triclinic Na2Mn3O7 (space group P-1, triclinic); DFT (r2SCAN); volume 11.2 Å³/atom [experimental value: volume 11.43 Å³/atom (diffraction)]
tetragonal Ag2CuSbS4 (space group I-42m, tetragonal); hybrid DFT (HSE06); computed band gap 0.69 eV
AlSbO4·H2O (space group P-1); the RPA on the volume (on r²SCAN's orbitals); volume by the RPA 10.32 Å³ per atom
rhombohedral Rb2Sr(SeO4)2 (space group R-3m, rhombohedral); DFT (r2SCAN); shear modulus 20 GPa; Young's modulus 51 GPa
LiNbO3-type MgSnO3; DFT (r2SCAN); volume 11.1 Å³/atom
tetragonal AgAlTe2 (space group I-42d, tetragonal), (110) face; DFT (r2SCAN); ionization potential 5.62 eV
orthorhombic NiIn5 (space group Pmma, orthorhombic); derived from VASP (r²SCAN) and from the RPA on formation and cohesion (on r²SCAN's orbitals); disagreement between the RPA's formation energy and the functional's 0.002 eV per atom
HfSbTe (space group C2/m); hybrid DFT (HSE06); formation energy -0.77 eV/atom